Simulation summary

Formula; Space group; System; Functional; Remark; Mean atomic volume [Å3/atom]; expt.
AlB3N4; P-6m2; -; LDA; -; 10; -
P2O3; P-3m1; at 3 GPa; PET-MAD-S 1.6 (machine-learned potential); doubtful: it relaxed to a cell whose proportions differ from the given one's by over 8%; 11; P2O3 (P21/m) at ambient pressure: volume 16.60 Å³/atom (diffraction)
molybdenum niobium nitride (MoNb2N3); P-3m1; -; PBE; -; 11; -
As2PCl; P3m1; -; LDA; -; 20; -
In7N2P3As2; Cm; (010) biaxial strain, ε = -0.5%; GFN1-xTB (tight binding); -; 23; -
cristobalite-type BPO4; I-4; -; PET-MAD-S 1.6 (machine-learned potential); -; 11; volume 10.38 Å³/atom (diffraction)
barium hafnium oxide (BaHf3O6); P4/mmm; -; PBEsol; -; 14; -
platinum silicide (PtSi); Pm-3m; -; PBE; -; 15; PtSi (Pnma): volume 14.79 Å³/atom (diffraction)
Bi-IV; -; -; PBE; -; 33; Bi (R-3m): volume 35.07 Å³/atom (78 K, diffraction)
double perovskite InAgCs2Br6; -; -; SevenNet-0+D3(BJ) (machine-learned potential); -; 34; -
NiO; Fm-3m; -1% biaxial strain in the (001) plane; rigid-ion Morse (force field); not the ground state; 9; unstrained NiO (Fm-3m): volume 9.11 Å³/atom (diffraction)
Ge13C3; Cm; -; PBE; -; 19; -